With MACE-MPA-0+D3(BJ) (machine-learned potential), we obtain for trigonal ordered Al0.125In0.875Te0.25Se0.375S0.375 (#156) a mean atomic volume of 29 Å³ per atom.
Calculations on trigonal Te with DFT-PBE yield a mean atomic volume of 35 Å³ per atom. When it is measured, the volume is 33.94 Å³/atom (diffraction).
Calculations on cubic W6CoIr (#200) with DFT-PBE yield a mean atomic volume of 15 Å³ per atom.
Calculations on trigonal ordered CuIn0.5Al0.5O2 (#164) with DFT-PBE yield a mean atomic volume of 12 Å³ per atom.
Calculations on hexagonal LiS (#189) with PET-OMat-S (machine-learned potential) yield a mean atomic volume of 17 Å³ per atom.
Calculations on monoclinic MoFeAl6 (#12) with SevenNet-l3i5 (machine-learned potential) (remark: doubtful: it relaxed to a cell whose proportions differ from the given one's by over 8%) yield a mean atomic volume of 15 Å³ per atom.
With PET-OMAD-S (machine-learned potential), we obtain for 4H-SiC (#186) a mean atomic volume of 10 Å³ per atom. As measured, SiC (27-layer polytype, R3m) has a volume of 10.34 Å³/atom (diffraction).
Calculations on TiPdSi2 (P21/m) with PET-MAD-S 1.6 (machine-learned potential) yield a mean atomic volume of 15 Å³ per atom.